Simulation summary

Compound; Space group; Case; experiment; Functional; Remark; Result
La4O12Si2Zr; R-3; -; -; rSCAN; -; theoretical minimum direct band gap 4.350 eV
AlGa3In2Sb6; P3m1; -; -; PET-OMAD-S+D3(BJ) (machine-learned potential); without LO-TO splitting; maximum zone-center phonon frequency (no LO-TO splitting) 325 cm^-1
CGe3; P-4m2; -; -; DFT (PBE); -; "elastic stiffness constant C44 78.82 GPa; Poisson's ratio (Voigt–Reuss–Hill average) 0.224; calculated Vickers hardness (empirical relation) 9.172 GPa; polycrystalline P-wave velocity 5.600 km s⁻¹; transverse sound velocity vt of the polycrystalline aggregate 3.338 km s⁻¹; Debye temperature derived from elastic moduli 423.7 K"
AsNb4P5Ta2; Imm2; -; -; PET-MAD-S 1.6+D3(BJ) (machine-learned potential); without LO-TO splitting; maximum zone-center phonon frequency (no LO-TO splitting) 370 cm^-1
Ga2O3; R-3; -; Ga2O3 (β, C2/m): bulk modulus = 202 GPa; DFT (PBEsol); -; B0 176 GPa
C5Si4Sn; I-4m2; -; -; PET-MAD-S 1.6 (machine-learned potential); -; "elastic stiffness constant C44 188.2 GPa; Poisson's ratio (Voigt–Reuss–Hill average) 0.191; calculated Vickers hardness (empirical relation) 22.83 GPa; polycrystalline P-wave velocity 9.651 km s⁻¹; transverse sound velocity vt of the polycrystalline aggregate 5.968 km s⁻¹; Debye temperature derived from elastic moduli 871.0 K"
Pt3Au5; P4mm; on the lattice of Ni3Au5; -; DFT (PBE); -; density of states within about 0.2 eV of the Fermi energy 0.638 states/eV per atom
CGe4Si3; Pm; -; -; revTPSS; -; density of states within about 0.2 eV of the Fermi energy 0.162 states/eV per atom
O6Pb2SnTi; P4mm; (001) biaxial strain, ε = -1%; -; DFT (PBEsol); -; mean atomic volume 13 A^3/atom
α-CW; -; -; -; DFT (PBE); without LO-TO splitting; maximum zone-center phonon frequency (no LO-TO splitting) 609 cm^-1
galena (PbS); Fm-3m; +3% uniaxial strain along [110]; unstrained PbS (Fm-3m): band gap = 0.41 eV (direct); DFT (PBEsol); -; theoretical band-gap energy 0.2 eV
GeNi4Si3; Pm; ε_[010] = +1%, uniaxial; -; DFT (PBEsol); -; "density of states within about 0.2 eV of the Fermi energy 0.267 states/eV per atom; E(ε) − E(0) 0.451 meV/atom; axial stress under uniaxial loading (tensile positive) 1.353 GPa"
FeTi; Pm-3m; +3.6% equibiaxial strain in (001), other strain components zero; -; r2SCAN meta-GGA; doubtful; density of states within about 0.2 eV of the Fermi energy 0.195 states/eV per atom
As4GaIn3; R3m; -; -; DFT-LDA; -; E_f -0.2 eV per atom
Li3P; P6/mmm; -; -; HSE06@PBE; -; theoretical band-gap energy 1.6 eV
Co5Ni; P2/m; (001) biaxial strain, ε = +0.75%; -; WC; -; net spin moment 1.5 Bohr magnetons per atom
monoclinic Ga2S3; Cc; +6.75% [100]/[010] shear strain; -; MACE-MPA-0 (machine-learned potential); -; "E(ε) − E(0) 6.887 meV/atom; shear stress τ 1.410 GPa"
BrCsI2Pb; P4/mmm; -; BrCsI2Pb (P21/m): volume = 48.16 Å³/atom (295 K, diffraction); DFT (PBEsol); -; mean atomic volume 46 A^3/atom
BCu2KN2; I4/mmm; -; -; PET-OMAD-S (machine-learned potential); -; lowest optical phonon frequency at Γ (imaginary shown as negative) -107.4 cm^-1
In3AsSb2; I-4m2; -; -; PET-MAD-S 1.6 (machine-learned potential); -; lowest optical phonon frequency at Γ (imaginary shown as negative) 45.09 cm^-1
HfN4NbTa2; P3m1; -; -; DFT (PBE); -; "crystal density 10.55 g/cm^3; avg. NN distance rNN 2.015 Å; lattice parameter along the a axis 3.219 Å; unit-cell parameter c 12.08 Å; mean distance d_avg of the 4 nearest atoms from the Hf site 2.093 Å"
TiIrCo2; P4/mmm; -0.5% biaxial strain in the (110) plane; -; DFT (PBEsol); -; theoretical band-gap energy 0.0 eV
CO3Tl2; C2/m; (010) biaxial strain, ε = +4.5%; -; HSE06@PBE; -; theoretical band-gap energy 3.6 eV
HfW3C2; P63/mmc; -; -; PET-OMAD-S (machine-learned potential); -; E_f 0.1 eV per atom
A7 Sb; -; ε_[1-100] = -2.25%, uniaxial; -; DFT-LDA; doubtful; density of states within about 0.2 eV of the Fermi energy 0.113 states/eV per atom
P4Si3; P6_3/m; external pressure of 2 GPa; -; PBE0; -; theoretical band-gap energy 1.3 eV
AuCoSe4; P2_1/c; -; -; DFT (PBE); -; mean atomic volume 20 A^3/atom
F4NaY; R-3m; ε_[0001] = +1.5%, uniaxial; unstrained F4NaY (β, fluorite structure, Fm-3m): density = 3.87 g/cm³ (298 K); DFT (PBE); -; "lattice parameter along the a axis 3.934 Å; unit-cell parameter c 19.43 Å; crystal density 3.594 g/cm^3; avg. NN distance rNN 2.275 Å; shortest Y–neighbor distance in the first coordination shell 2.159 Å; first-shell Y bond distance (max.) 2.330 Å"
GeN2Zn; R3m; ε = +2% along [0001], all other strain components zero; -; DFT (PBEsol); doubtful; shortest N–neighbor distance in the first coordination shell 1.789 Å
C2N3Ti5; I4/mmm; (110) biaxial strain, ε = +0.5%; -; optB86b-vdW; -; density of states within about 0.2 eV of the Fermi energy 0.343 states/eV per atom
Nb2O5; Pmm2; +4.5% equibiaxial strain in (001), other strain components zero; Nb2O5 (α): electron mass = 4 m_e (oxygen-deficient, n-type, Seebeck effect); DFT (PBE); -; electron band mass 0.57 m_e
O5SnW; Pm; ε_[001] = +3.6%, uniaxial; -; DFT (PBEsol); -; mean atomic volume 14 A^3/atom